Relaxed structures from a DFT study of 3C-SiC (F-43m) with Cd on 3.12% of the C sites (1.5×10²¹ cm⁻³); periodic array of neutral dopants, at the undoped r2SCAN lattice

They can include metastable forms, forms that only their symmetry keeps from distorting, and reference structures, such as a clean host or a free molecule. Many lattices were held, and may come from another functional.

A doped cell (31 C, 1 Cd and 32 Si atoms, net moment 2.2 μB), relaxed in r2SCAN on the undoped crystal's lattice:
64
Lattice="8.7134 0 0 0 8.7134 0 0 0 8.7134" pbc="T T T"
Si 4.37 0.003 0.007
Si 2.187 2.186 0.007
Si 6.51 2.204 0.008
Si 4.388 4.327 0.008
Si 8.711 4.344 0.007
Si 6.528 6.528 0.007
Si 8.485 0.229 0.233
Si 2.413 6.3 0.233
C 5.447 1.092 1.096
C 3.276 3.264 1.096
C 7.622 3.267 1.096
C 5.451 5.438 1.096
C 1.103 1.146 1.15
C 1.081 5.384 1.15
C 3.33 7.633 1.15
C 7.568 7.611 1.15
Si 2.187 0.003 2.19
Si 6.51 0.004 2.208
Si 4.36 2.176 2.18
Si 8.71 2.204 2.208
Si 2.187 4.327 2.208
Si 6.538 4.354 2.18
Si 4.387 6.527 2.208
Si 8.711 6.527 2.19
C 3.276 1.092 3.267
C 7.622 1.092 3.271
C 1.092 3.265 3.269
C 5.449 3.265 3.269
C 3.276 5.438 3.271
C 7.622 5.438 3.268
C 1.092 7.622 3.269
C 5.449 7.622 3.269
Si 4.388 0.004 4.331
Si 8.711 0.003 4.348
Si 2.187 2.204 4.331
Si 8.711 4.327 4.331
Si 2.186 6.528 4.348
Si 6.511 6.527 4.331
Si 6.538 2.176 4.358
Si 4.36 4.354 4.358
C 1.081 1.147 5.388
C 5.451 1.092 5.442
C 3.276 3.267 5.442
C 7.622 3.263 5.442
C 1.103 5.384 5.389
C 5.447 5.438 5.442
C 3.331 7.611 5.388
C 7.568 7.633 5.388
Si 2.415 0.231 6.303
Si 8.487 6.302 6.308
Si 6.528 0.003 6.532
Si 4.388 2.204 6.531
Si 8.711 2.186 6.531
Si 2.187 4.344 6.531
Si 6.51 4.327 6.531
Si 4.37 6.527 6.531
C 3.331 1.147 7.637
C 7.568 1.146 7.615
C 1.092 3.265 7.626
C 5.449 3.265 7.626
C 3.33 5.384 7.615
C 7.568 5.384 7.636
Cd 1.096 7.624 7.626
C 5.449 7.622 7.626
